- Al5P2As2Sb (R3m): MACE-MPA-0+D3(BJ) (machine-learned potential) isotropic shear modulus μ (Hill approximation) 34.33 GPa, E_VRH 90.97 GPa, elastic stiffness constant C11 139.3 GPa, elastic stiffness constant C12 62.30 GPa, elastic stiffness constant C13 56.53 GPa, elastic stiffness constant C33 151.1 GPa
- Br2Mn2O5Sr3 (I4/mmm): DFT-PBEsol formation enthalpy -2.34 eV per atom
- SiC (P63/mmc), -1% uniaxial strain along [11-20]: DFT (LDA) (remark: without LO-TO splitting) top zone-centre optical mode 786 cm⁻¹ [lab value: unstrained SiC (3-layer polytype, F-43m): highest zone-centre phonon = 795 cm⁻¹ (Raman)]
- Ge2SSe3Sn2 (R-3m): DFT (LDA) formation enthalpy -0.34 eV per atom
- GaSc3N4 (P4/mmm): DFT-PBE isotropic shear modulus μ (Hill approximation) 139.8 GPa, E_VRH 338.6 GPa, elastic stiffness constant C11 398.0 GPa, elastic stiffness constant C12 61.79 GPa, elastic stiffness constant C13 123.5 GPa
- CoLi2O4Ti (P2/m): DFT-r2SCAN magnetization M 0.37 μB/atom
- CNa2SeZn2 (P4mm): PET-OMat-S (machine-learned potential) volume per atom 18.3 Å3/atom
- CdFH (F-43m): DFT-r2SCAN volume per atom 12.3 Å3/atom
- Cd3HgZn2Te6 (P3m1), at 6 GPa: BLYP calculated lowest direct band-gap energy E_dir 0.672 eV
- BiKO6Ti2 (Fm-3m), 8 GPa: GLLB-SC electron band mass 0.37 m_e
- CrLiO2 (C2/m): DFT-PBEsol calculated density 4.455 g cm⁻³, mean NN distance 2.002 Å, unit cell dimension a 4.853 Å, lattice parameter b 2.905 Å, c 5.078 Å, conventional-cell β 108.8 °
- β-NaFeO2-type GeN2Zn: DFT-PBE unit cell dimension a 5.518 Å, lattice parameter b 6.500 Å, c 5.254 Å, calculated density 5.853 g cm⁻³, mean NN distance 1.925 Å [lab value: a = 5.467, b = 6.446, c = 5.191 Å (powder XRD, on the paper's own axes)]
- B4Mo (Immm), (001) in-plane biaxial strain of +2%: DFT-r2SCAN calculated energy gap 0.00 eV
- Fe6Co5Ni (Pmmm), +1.6% uniaxial strain along [010]: DFT-r2SCAN magnetization M 2.33 μB/atom
- Al3AsPSb (P3m1), -1% strain applied along the [11-20] axis: PET-OMAD-S+D3(BJ) (machine-learned potential) E(ε) − E(0) 0.578 meV per atom, longitudinal stress in uniaxial tension (+) or compression (−) -0.803 GPa
- Ba2CuNi2O5 (Cmmm): PBE+U calculated band gap on the k-point mesh, which may exceed the true gap (0 if below 0.1 eV) 0.00 eV
- GaN, freestanding sheet: revPBE+D3(BJ) E_vac − E_VBM 5.16 eV
- HfMoO5 (Pmn2_1), +1.2% strain applied along the [010] axis: DFT-PBE maximum first-shell Mo–neighbour separation r_max 1.772 Å, mean transverse strain ε_trans -0.204 %
- Hf2Ti3Mo3N8 (Pm), at 15 GPa: DFT (LDA) average DOS within approximately ±0.4 eV of the Fermi level 0.378 states/eV per atom
- In2SeTe (R3m): PBE+D3(BJ) (remark: without LO-TO splitting) top zone-centre optical mode 208 cm⁻¹
- Ba3Sn2 (P43212), -1.5% uniaxial strain along [001], other dimensions held: GLLB-SC calculated lowest direct band-gap energy E_dir 1.278 eV
- α-Sn (Fd-3m): DFT-PBE Poisson's ratio (Hill) 0.247, empirically predicted hardness H_V 3.166 GPa, polycrystalline P-wave velocity 3.435 km/s, polycrystalline transverse sound velocity 1.990 km/s, Debye temperature from elastic constants 196.9 K [lab value: Debye temperature = 210 K (gray, calorimetric, low-temperature limit); Sn (I41/amd): Vickers hardness = 5 kgf/mm² (typical value), longitudinal speed of sound = 3320 m/s (298 K, rolled), transverse speed of sound = 1670 m/s (298 K, rolled); Sn (tetragonal, I41/amd): Poisson's ratio = 0.33 (298 K)]
- Al2AsP (P3m1), uniaxially strained by -3% along [0001], zero transverse strain: DFT (LDA) calculated energy gap 1.55 eV
- RuCu2Co3 (P3m1): MACE-MPA-0 (machine-learned potential) bulk modulus B_0 186 GPa